Compound, Space group, Case, Method, Cell volume per atom [Å^3/atom], measured
Lu2S2Te, "P-3m1, trigonal", -, r2SCAN+D3(BJ)+SOC, 24.7, -
InP, "Cmc21, orthorhombic", -, r²SCAN, 25.7, InP (F-43m): volume = 25.27 Å³/atom (diffraction)
PbSnAg2Br6, "Cm, monoclinic", +2% biaxial strain in the (001) plane, SevenNet-0 (machine-learned potential), 39.1, -
IrLiRb2Br6, "P-3m1, trigonal", -1.2% biaxial strain in the (11-20) plane, PET-OMat-S (machine-learned potential), 32.0, -
PtZrHfSe6, "P3m1, trigonal", -, SCAN+rVV10, 24.0, -
SnSi3Ge6, "Cm, monoclinic", -, PET-OMat-S (machine-learned potential), 23.8, -
Ga2InAlSb3As, "Cm, monoclinic", -, GGA-PBEsol, 28.5, -
thortveitite-type Sc2Ge2O7, C2/m, -, rigid-ion Morse (force field), 12.6, -
SnAl2MgAs4, "I-42m, tetragonal", -, HSE, 25.1, -
AlTeSe, "P1, triclinic", -, LDA, 24.0, -
CuAl2-type In2Ag, -, -3% biaxial strain in the (110) plane, r²SCAN, 22.0, unstrained In2Ag (I4/mcm): volume = 22.17 Å³/atom (diffraction)
RbIF, I4/mmm, -, LDA, 27.4, -